Calculated properties

| crystal | space group | system | theory | remark | result | experimental value |
|---|---|---|---|---|---|---|
| MgZnSSe(11$\bar{2}$0) slab | P3m1, No. 156 | 10.1 Å slab | SCAN | doubtful: it includes the strain energy of another functional's geometry | surface energy per unit area 0.4 J m-2 | - |
| orthorhombic antimony(III) selenide | - | nanosheet, 1L | rev-vdW-DF2 | - | average nearest-neighbor distance 2.728 Å; thickness d from the bottommost to the topmost atom 6.293 Å; unit-cell parameter a 4.013 Å; lattice parameter b 9.793 Å | - |
| hafnium triselenide | - | nanosheet | PET-MAD-S 1.6 (machine-learned potential) | - | frequency of the highest optical mode at Γ in the computed cell 291.5 cm⁻¹ | - |
| NaCu$_{4}$SO$_{3}$ | P3m1, No. 156 | - | PBEsol | - | density of states within about 0.4 eV of the Fermi energy 0.358 states/eV per atom | - |
| In$_{3}$As$_{2}$Sb | P1, No. 1 | neutral vacant indium site (site 1 of 6), supercell of 24 atoms | r2SCAN | - | mean outward displacement of first-shell atoms from the defect site -0.630 Å; maximum displacement of a host atom from its unrelaxed position 2.247 Å | - |
| elemental tantalum(110) slab | Im$\bar{3}$m, No. 229 | 4.7 Å slab | PBEsol | - | density of states within about 0.2 eV of the Fermi energy 1.579 states/eV per atom | - |
| Cs3RbAu7Sn2 | R3m | - | PET-OMat-S (machine-learned potential) | - | shear modulus (VRH average) 11.01 GPa; VRH Young's modulus 29.64 GPa; frequency of the highest optical mode at Γ in the computed cell 163.7 cm⁻¹; formation energy referenced to the R$\bar{3}$m phases of Cs$_{4}$Au$_{7}$Sn$_{2}$ and Rb$_{4}$Au$_{7}$Sn$_{2}$ 1.318 meV atom⁻¹; VRH Poisson's ratio 0.346; polycrystalline longitudinal elastic wave velocity v$_{l}$ 2.388 km s⁻¹ | - |
| Hf2TiSe6 | P-3m1 | Nb substituting for Ti, 1 in 4 | PBE+D3(BJ) | - | density of states within about 0.4 eV of the Fermi energy 0.243 states/eV per atom | - |
| Al$_{3}$In$_{2}$GaTe$_{3}$Se$_{3}$ | - | nanosheet | r2SCAN | - | E$_{f}$ -0.6 eV/atom | - |
| GeSi5N8 | Pm | Al substituting for Si (site 4 of 5), 20% Al | SCAN | - | maximum spin magnetic moment on a single atom 0.121 μB | - |
| tellurium-I | - | - | HSE06 | - | computed lowest direct band-gap energy E$_{dir}$ 0.626 eV | band gap = 0.33 eV |
| yttrium orthoscandate(010) slab | P2$_{1}$/m, No. 11 | 7.5 Å slab | GLLB-SC | - | computed bandgap 7.2 eV | YScO3 (phase not stated): band gap = 5.8 eV (film, co-sputtered on Ge) |
| Ag$_{2}$LiCl$_{2}$Br | P3m1, No. 156 | neutral vacant silver site (next to 3 Br and 3 Cl), supercell of 24 atoms | r2SCAN | doubtful: the moment doesn't fit the electron count, so bands are partly filled on this k-mesh | net magnetic moment of the simulation cell (spin only) 0.570 μB; maximum spin magnetic moment on a single atom 0.053 μB | - |
| Mg2CdZnS4 | P3m1 | (11-20) surface, 6.0 Å film | RPBE | - | EA 3.0 eV | - |
| InGaZnO4 | R3m | Mg substituting for Zn, 1 in 7 | HSE06@PBE | - | computed largest spacing between adjacent energy levels near the Fermi level 2.987 eV; computed energy gap between occupied and unoccupied states 2.987 eV | undoped InGaZnO4 (R-3m): band gap = 3.27 eV (powder, optical gap) |
| antifluorite dilithium oxide(111) slab | - | 7.9 Å slab | MACE-MPA-0 (machine-learned potential) | - | surface energy per unit area 0.4 J m-2 | - |
| Ti$_{2}$Mo$_{2}$CN$_{3}$(100) slab | Imm2, No. 44 | 7.2 Å slab | PBEsol | - | WF 3.8 eV | - |
| Ti$_{3}$Ta$_{3}$Al$_{2}$C$_{4}$ | P3m1, No. 156 | - | PET-OMAD-S (machine-learned potential) | - | incompressibility 168 GPa | - |
| boron nitride | P$\bar{6}$m2, No. 187 | nanosheet, 3 monolayers | LDA | - | ionization energy 6.1 eV | - |
| Zn$_{2}$PbGeO$_{4}$ | - | nanosheet | AM05 | doubtful: the cell and its end members may not have kept one structure | alloy formation energy referenced to the corresponding ZnPbO$_{2}$ and ZnGeO$_{2}$ sheets -30.61 meV atom⁻¹ | - |
| In$_{2}$GaAs$_{3}$(11$\bar{2}$0) slab | P3m1, No. 156 | 4.3 Å slab | r2SCAN | - | computed bandgap 1.9 eV | - |
| Cd$_{2}$Hg$_{3}$ZnSe$_{3}$Te$_{3}$ | Cm, No. 8 | - | r2SCAN+rVV10 | - | computed bandgap 0.0 eV | - |
| 1T-NbS2 | P-3m1 | neutral H interstitial, under +1% of biaxial strain in the (0001) plane, 27-atom cell, Nb-rich | r2SCAN | doubtful: it includes the strain energy of another functional's geometry | ΔE$_{f}$ 0.0 eV | - |
| InSb$_{3}$Se$_{6}$ | Cm, No. 8 | neutral vacant selenium site (site 5 of 6), 30-atom host supercell, chemical potentials taken from the elemental phases | PBE+D3(BJ) | - | ΔE$_{f}$ 1.6 eV | - |